{"compound": "CuBSi4N4", "space_group": "No. 215", "method": "CAM-B3LYP", "calculated band gap [eV]": 3.3}
{"compound": "Al6ScMg", "space_group": "No. 123", "system": "(001) biaxial strain, ε = +1%", "method": "WC", "calculated band gap [eV]": 0.0}
{"compound": "ZnHg5S2Te4", "space_group": "No. 156", "system": "-1% [1-100] uniaxial strain", "method": "r2SCAN", "calculated band gap [eV]": 0.0}
{"compound": "InZr2N", "space_group": "No. 194", "system": "+6.75% [0001]/[1-100] shear strain", "method": "MS-B86bl", "calculated band gap [eV]": 0.0}
{"compound": "SnSi3O8", "space_group": "No. 71", "system": "-1.5% [100] uniaxial strain", "method": "PBEsol", "calculated band gap [eV]": 3.7}
{"compound": "chalcopyrite AlAgSe2", "space_group": "No. 122", "method": "r2SCAN0", "calculated band gap [eV]": 3.3, "lab value": "band gap = 2.55 eV"}
{"compound": "Rb3ErV2O8", "space_group": "P-3m1", "system": "-1.2% biaxial strain in the (11-20) plane", "method": "HSE06", "remark": "not the ground state", "calculated band gap [eV]": 5.0}
{"compound": "Pd12V2TiZr", "space_group": "No. 139", "method": "PBEsol+DMFT", "calculated band gap [eV]": 0.0}